Ba3 Hg1 O9 Ta2 (P-3c1) / r²SCANh / net spin moment 0.00 μB per atom
Hf2 Ni1 Os1 (Fm-3m) / r²SCAN / net spin moment 0.00 μB per atom
K2MnPdCl6 (P21/c) / r²SCAN+U / net spin moment 0.70 μB per atom
Ni1 O4 Re1 (Cmmm) / r²SCAN+U / net spin moment 0.00 μB per atom
Pd1 Sc1 Th1 (Pnma) / r²SCAN / net spin moment 0.00 μB per atom
Na3GaP2 (Ibam) / r²SCAN / net spin moment 0.00 μB per atom
BaP2O3N2 (Pmn21) / r²SCAN / net spin moment 0.00 μB per atom
Ag1 Li3 Te2 (Pn-3m) / r²SCAN+rVV10 / net spin moment 0.00 μB per atom
I3 V1 (Cmcm) / r²SCAN+rVV10 / net spin moment 0.00 μB per atom; vs measured: I3 V1 (R-3): saturation moment per atom 0.3 μB (magnetization)
Cs5GdO4 (Cm) / GGA-PBE / net spin moment 0.70 μB per atom
Rh4 Si5 (P2_1/m) / r²SCAN / net spin moment 0.00 μB per atom
H1 Mn1 O4 Sb1 (P2_1) / r²SCAN / net spin moment 0.00 μB per atom
ThCr2Si2-type NpCo2Si2 / r²SCAN / net spin moment 0.00 μB per atom
Na2 Se3 Sn1 (Imm2) / r²SCAN+rVV10 / net spin moment 0.00 μB per atom
La1 P1 S1 (P2_1/m) / GGA-PBE / net spin moment 0.00 μB per atom
RbNaLi2O2 (P4/nmm) / r²SCAN / net spin moment 0.00 μB per atom